rhombohedral ReSbO6 (R-3, No. 148) by HSE06 -> calculated Eg 3.1 eV
monoclinic SbN2F7 (Cm, No. 8) by HSE06 -> calculated Eg 7.0 eV
trigonal CH6B6As (P-3m1, No. 164) by r2SCAN -> calculated Eg 4.4 eV
rhombohedral MgIn2Se4 (magnesium indium selenide) (R-3m, No. 166), start: r²SCAN by GW (G0W0 from r²SCAN) -> calculated Eg 1.7 eV
B33 NiZr by r2SCAN -> calculated Eg 0.0 eV [experiment: band gap = 0 eV (CrB type, a metal, no gap)]
cubic Ca4LiB3N6 (Im-3m, No. 229) by HSE06 -> calculated Eg 3.3 eV
tetragonal LiSr2BO3F2 (P-421m, No. 113) by DD-r²SCANH with spin-orbit coupling -> calculated Eg 7.8 eV
monoclinic Cd3SbI3 (Pm, No. 6) by HSE06 -> calculated Eg 1.6 eV
Cs2HfCl6 (Fm-3m) by DD-r²SCANH with spin-orbit coupling -> calculated Eg 7.5 eV [experiment: optical gap = 5.6 eV (powder, photoluminescence excitation maximum of the intrinsic 375 nm emission)]
AgPH2Se2 (C2/m) by rev-vdW-DF2 -> calculated Eg 1.0 eV
NaAsS2 (P21/c) by HSE06 -> calculated Eg 2.1 eV [experiment: band gap = 2.23 eV]
tetragonal InSn2Cl5 (indium tin chloride) (I4/mcm, No. 140) by HSE06 -> calculated Eg 3.5 eV
tetragonal Na2Sr2Hg intermetallic (I4/mmm, No. 139) by PBEsol -> calculated Eg 0.0 eV
tetragonal BaK3HTe2 (I4mm, No. 107) by HSE06 -> calculated Eg 2.7 eV
RbSbB6O12 (P213) by r²SCAN+rVV10 -> calculated Eg 5.0 eV
rhombohedral Sr2ThMn2As4 (strontium thorium manganese arsenide) (R-3m, No. 166) by HSE06 -> calculated Eg 0.6 eV